Calculated properties

We ran r2SCAN+rVV10 on SrCa₂LaRu (P4/mmm, tetragonal) and found that its formation enthalpy is -0.02 eV/atom.
When GeSi2 (I-4m2) (+2.4% uniaxial strain along [001]) is calculated with HSE06, the computed energy band gap is 0.99 eV.
We ran r2SCAN+D3(BJ) on YVOSe₂ (C2/m, monoclinic) (2.5 GPa) and found that its total magnetic moment per atom is 0.40 μB per atom.
We ran r2SCAN on SrAg₅ (P6/mmm, hexagonal) (+1.5% (112̄0) biaxial strain) and found that its atomic volume is 21.9 Å^3/atom. When unstrained SrAg5 (P6/mmm) is measured, the volume is 21.47 Å³/atom (diffraction).
When In₃Ga₂AlN₆ (P3m1, trigonal) is calculated with PBEsol, the atomic volume is 13.2 Å^3/atom.
We ran LDA (VWN) on Rh₃NiGa₂ (P3̄m1, trigonal) and found that its total magnetic moment per atom is 0.00 μB per atom.
We ran r2SCAN-L on ScNi₃B₂ (P6/mmm, hexagonal) and found that its electronic density of states near the Fermi level (within about 0.4 eV) is 0.641 states/eV per atom.
We ran PBEsol on RbScZnBr₆ (P312, trigonal) and found that its atomic volume is 33.7 Å^3/atom.
We ran N12 on AuInAg₂ (P4/mmm, tetragonal) (remark: without LO-TO splitting) and found that its ω_max(Γ) is 149 cm-1.
We ran r2SCAN+D3(BJ) on InAlTeS₂ (Cm, monoclinic) and found that its mean S–neighbor distance (2 nearest neighbors) is 2.379 Å and its mean Te–neighbor distance (2 nearest neighbors) is 2.650 Å.
We ran PBEsol on TiCoGe (P-62m) (-1.2% uniaxial strain along [11-20]) and found that its total magnetic moment per atom is 0.02 μB per atom.
When TiMoGe2Si2 (Amm2) (-1% uniaxial strain along [001]) is calculated with r2SCAN, the atomic volume is 14.5 Å^3/atom.